Computed values

rhombohedral Cd₂BiI₇ (R-3)
functional: HSE
calculated band gap: 3.04 eV

monoclinic ZrNa₂Cl₆ (P2₁/c)
functional: HSE
calculated band gap: 4.90 eV

hexagonal Bi₃AuCa₅ (P6₃/mcm)
functional: r²SCAN
calculated band gap: 0.00 eV

rhombohedral Ag₃RbCs₂Sb₂ (R-3m)
functional: HSE06 with spin-orbit coupling
calculated band gap: 1.78 eV

monoclinic V₂PbO₆ (C2/m)
functional: HSE
calculated band gap: 3.36 eV
measured: V2PbO6 (Pnma): band gap = 2.6 eV

triclinic Cu₃BI₆ (P1)
functional: HSE06+D3
calculated band gap: 2.12 eV

rhombohedral ScLiCs₂I₆ (R-3m)
functional: DD-r2SCANH with spin-orbit coupling
calculated band gap: 4.10 eV

tetragonal RuTi₃C₃ (P4/mmm)
functional: r²SCAN
calculated band gap: 0.00 eV

CsLiSO4 (P4/nbm)
functional: HSE
calculated band gap: 7.02 eV

PbSiO3 (Pm-3m)
functional: HSE
calculated band gap: 2.77 eV

rhombohedral CsZn₂BO₃Cl₂ (R32)
functional: r2SCAN+rVV10
calculated band gap: 4.35 eV

monoclinic Pt₂SeBr₂ (C2/c)
functional: r2SCAN+rVV10
calculated band gap: 0.95 eV

CoPd3Be4 (P4/mmm)
functional: r²SCAN
calculated band gap: 0.00 eV

tetragonal ZnErAsO (P4/nmm)
functional: HSE
remark: 4f levels left out
calculated band gap: 1.76 eV

rhombohedral SbI₃
functional: rev-vdW-DF2
calculated band gap: 1.95 eV
measured: band gap = 2.3 eV

orthorhombic Al₄CaSrO₈ (Imm2)
functional: r²SCAN
calculated band gap: 5.04 eV

hexagonal Fe₃ScC₂ (P6/mmm)
functional: r²SCAN
calculated band gap: 0.00 eV

monoclinic ordered AgTe₀.₅S₁.₅ (Cc)
functional: HSE
calculated band gap: 2.25 eV

tetragonal GaTlO₂ (I-42d)
functional: HSE
calculated band gap: 3.49 eV

hexagonal InScCs₂Br₆ (P-6m2)
functional: HSE
calculated band gap: 2.30 eV

trigonal SnIn₂AuP₃ (P3m1)
functional: HSE
calculated band gap: 0.80 eV

orthorhombic Li₁₂C₂O₅ (Pmmm)
functional: HSE
calculated band gap: 4.22 eV

orthorhombic TaTl₃O₄ (Imm2)
functional: HSE
calculated band gap: 3.55 eV

tetragonal Al₂BaSe₄ (I422)
functional: r2SCAN+rVV10
calculated band gap: 3.65 eV

rhombohedral Nb₂AuNa₃O₄ (R-3m)
functional: r²SCAN
calculated band gap: 0.00 eV

hexagonal CdPbSe₂ (P6₃mc)
functional: r2SCAN+rVV10
calculated band gap: 1.34 eV

tetragonal PtNiFe₂ (P4/mmm)
functional: GGA-PBE
calculated band gap: 0.00 eV

trigonal Mg₃LaN₃ (P-31m)
functional: HSE
calculated band gap: 2.64 eV

monoclinic Rb₂TeSe₄ (C2/m)
functional: G0W0 with spin-orbit coupling
calculated band gap: 1.95 eV

monoclinic SnHgCs₂ (C2)
functional: r²SCAN
calculated band gap: 0.71 eV

orthorhombic Ga2Se3 (Imm2)
functional: GGA-PBE
calculated band gap: 0.50 eV
measured: Ga2Se3 (β, Cc): band gap = 1.96 eV (300 K, indirect, electroabsorption)

titanite-type CaGe2O5 (C2/c)
functional: HSE
calculated band gap: 4.63 eV